Calculations on K₂TeOF₄ (Cmcm) with r2SCAN+rVV10 (remark: without LO-TO splitting) yield a highest optical phonon frequency at Γ of 862 1/cm.

With r2SCAN+rVV10, we obtain for K2HgTe2 (Ibam) (remark: without LO-TO splitting) a highest optical phonon frequency at Γ of 141 1/cm.

Calculations on simmonsite (Na₂LiAlF₆) with r2SCAN+rVV10 (remark: without LO-TO splitting) yield a highest optical phonon frequency at Γ of 647 1/cm.

Calculations on Rb₃TbF₆ (R3) with DFT-r2SCAN (remark: without LO-TO splitting) yield a highest optical phonon frequency at Γ of 467 1/cm.

Calculations on CsNaCuI3 (Cmcm) with r2SCAN+rVV10 (remark: without LO-TO splitting) yield a highest optical phonon frequency at Γ of 186 1/cm.

With DFT-r2SCAN, we obtain for K₃Sc₂V₃O₁₂ (Ia3̄d) (remark: without LO-TO splitting) a highest optical phonon frequency at Γ of 932 1/cm.

With DFT-r2SCAN, we obtain for Cs2LiGaF6 (Fm-3m) (remark: without LO-TO splitting) a highest optical phonon frequency at Γ of 475 1/cm.

Experimentally, BiSI (Pnma) has a highest zone-centre phonon of 284 cm⁻¹ (film, Raman). With r2SCAN+rVV10, we obtain for bismuth sulfide iodide (Pmmn) (remark: without LO-TO splitting) a highest optical phonon frequency at Γ of 214 1/cm.

Calculations on ordered AgBr₀.₅Cl₀.₅ (P4/mmm) with DFT-r2SCAN (remark: without LO-TO splitting) yield a highest optical phonon frequency at Γ of 157 1/cm.

In experiments on Pr2O3 (P-3m1), the highest zone-centre phonon is 413 cm⁻¹ (single crystal, Raman spectroscopy). With DFT-r2SCAN, we obtain for praseodymium sesquioxide (P4̄m2) (remark: without LO-TO splitting) a highest optical phonon frequency at Γ of 539 1/cm.

In the lab, KAsF6 (R-3) shows a highest zone-centre phonon of 703 cm⁻¹ (powder, infrared absorption). With r2SCAN+rVV10, we obtain for KAsF6 (R-3) (remark: without LO-TO splitting) a highest optical phonon frequency at Γ of 692 1/cm.

Calculations on La₃AgGeS₇ (P6₃) with DFT-r2SCAN (remark: without LO-TO splitting) yield a highest optical phonon frequency at Γ of 419 1/cm.

Calculations on CoAlO₃ (R3̄) with DFT-r2SCAN (remark: without LO-TO splitting) yield a highest optical phonon frequency at Γ of 745 1/cm.

With DFT-r2SCAN, we obtain for K3MoO3F3 (R3) (remark: without LO-TO splitting) a highest optical phonon frequency at Γ of 908 1/cm.

Calculations on TlPbBr3 (Cmcm) with r2SCAN+rVV10 (remark: without LO-TO splitting) yield a highest optical phonon frequency at Γ of 147 1/cm.

With DFT-r2SCAN, we obtain for AgPaO₃ (R3̄c) (remark: without LO-TO splitting) a highest optical phonon frequency at Γ of 769 1/cm.

Measurements on LiF (Fm-3m) find a highest zone-centre phonon of 305.2 cm⁻¹. Calculations on lithium fluoride (P4₂/mnm) with DFT-r2SCAN (remark: without LO-TO splitting) yield a highest optical phonon frequency at Γ of 618 1/cm.

With r2SCAN+rVV10, we obtain for anti-K2NiF4-type Ca₄Sb₂O (remark: without LO-TO splitting) a highest optical phonon frequency at Γ of 353 1/cm.

With r2SCAN+rVV10, we obtain for Bi(BF₄)F₂ (P1) (remark: without LO-TO splitting) a highest optical phonon frequency at Γ of 1111 1/cm.

With DFT-r2SCAN, we obtain for baddeleyite-type scandium oxide fluoride (remark: without LO-TO splitting) a highest optical phonon frequency at Γ of 677 1/cm.

Calculations on LiInBr₄ (I4̄) with r2SCAN+rVV10 (remark: without LO-TO splitting) yield a highest optical phonon frequency at Γ of 325 1/cm.

With DFT-r2SCAN, we obtain for trisodium vanadate (I4̄2m) (remark: without LO-TO splitting) a highest optical phonon frequency at Γ of 830 1/cm.

Calculations on magnesium antimonate (P4₂/mnm) with DFT-r2SCAN (remark: without LO-TO splitting) yield a highest optical phonon frequency at Γ of 799 1/cm.

With DFT-r2SCAN, we obtain for SrTeO3 (P21/m) (remark: without LO-TO splitting) a highest optical phonon frequency at Γ of 753 1/cm.